Task: estimate the PBEsol result for W3Pd3SiGe2 (space group P-6).
Answer: energy of formation -0.1 eV/atom

Q: What does SevenNet-0 (machine-learned potential) give for GeSb2Te4 (space group R3m) (remark: doubtful: it includes the strain energy of another functional's geometry)?
A: The energy of formation is -0.1 eV/atom.
Experiment gives GeSb2Te4 (phase not stated) a formation enthalpy of -92 kJ/mol, or -0.136 eV/atom.

Q: What does PBE give for TaNbC2 (space group P-6m2)?
A: The energy of formation is -0.5 eV/atom.

Q: What does r2SCAN give for a two-dimensional (2D) nanosheet of ZrSSe (space group Cm) (layer count 1) (remark: doubtful: it includes the strain energy of another functional's geometry)?
A: The energy of formation is -1.7 eV/atom.

Q: What does PBEsol give for sillimanite (Al2SiO5)?
A: The energy of formation is -3.0 eV/atom.
Experimentally, it has a formation enthalpy of -618.4 kcal/mol, or -3.352 eV/atom (sillimanite, 298 K).

Task: estimate the LDA result for orthorhombic SnSe (space group Pnma) (remark: doubtful: it includes the strain energy of another functional's geometry).
Answer: energy of formation -0.4 eV/atom
When it is measured, the formation enthalpy is -21.5 kcal/mol (298 K).

Task: estimate the r2SCAN result for PtNiSi (space group I-4m2) (remark: doubtful: it includes the strain energy of another functional's geometry).
Answer: energy of formation -0.6 eV/atom

Task: estimate the optB88-vdW result for SnPbGe2Se4 (space group P4/mmm).
Answer: energy of formation -0.4 eV/atom

Task: estimate the LDA result for Ge7C (space group P-43m).
Answer: energy of formation 0.3 eV/atom

Q: What does PBE give for ε-FeSi (space group P213) (remark: doubtful: it includes the strain energy of another functional's geometry)?
A: The energy of formation is -0.5 eV/atom.
In experiments on it, the formation enthalpy is -19.2 kcal/mol (298 K, listed as formation energy).

Task: estimate the PBE result for HfTiO4 (space group Pmmm).
Answer: energy of formation -3.2 eV/atom
Experimentally, HfTiO4 (orthorhombic alpha-PbO2 type, disordered, Pbcn) has a formation enthalpy of -2034 kJ/mol, or -3.513 eV/atom (powder, 298 K, oxide-melt solution calorimetry with tabulated oxide enthalpies).

Q: What does PBE give for Ge3Si7 (space group Imm2)?
A: The energy of formation is 0.0 eV/atom.

Q: What does PBEsol give for LaPdPt4 (space group Cmmm)?
A: The energy of formation is -0.7 eV/atom.

Q: What does PBEsol give for La2BC3 (space group Amm2)?
A: The energy of formation is 0.0 eV/atom.

Q: What does LDA give for SnGeSi (space group Cm)?
A: The energy of formation is 0.1 eV/atom.

Task: estimate the PBEsol result for Ca2TiNbO6 (space group P4/mmm).
Answer: energy of formation -3.0 eV/atom

Q: What does PBE give for PtPdGe2 (space group Pmn21) (remark: doubtful: it includes the strain energy of another functional's geometry)?
A: The energy of formation is -0.5 eV/atom.

Q: What does PET-OMat-S (machine-learned potential) give for PdSn4 (space group Ccce)?
A: The energy of formation is -0.2 eV/atom.
As measured, it has a formation enthalpy of -135 kJ/mol.

Q: What does r2SCAN give for rammelsbergite (NiAs2)?
A: The energy of formation is -0.3 eV/atom.

Task: estimate the PET-OMAD-S+D3(BJ) (machine-learned potential) result for WMoSe4 (space group C2/m).
Answer: energy of formation -0.6 eV/atom

Task: estimate the r2SCAN result for Pb2SSe (space group R-3m) (remark: doubtful: it includes the strain energy of another functional's geometry).
Answer: energy of formation -0.7 eV/atom

Task: estimate the PET-MAD-S 1.6+D3(BJ) (machine-learned potential) result for Mg2Cd2SSeTe2 (space group Pmm2).
Answer: energy of formation -1.0 eV/atom

Q: What does PBEsol give for Cs2AgInCl6 double perovskite?
A: The energy of formation is -1.5 eV/atom.

Task: estimate the PBE result for MgCd2ZnTe4 (space group Cm).
Answer: energy of formation -0.6 eV/atom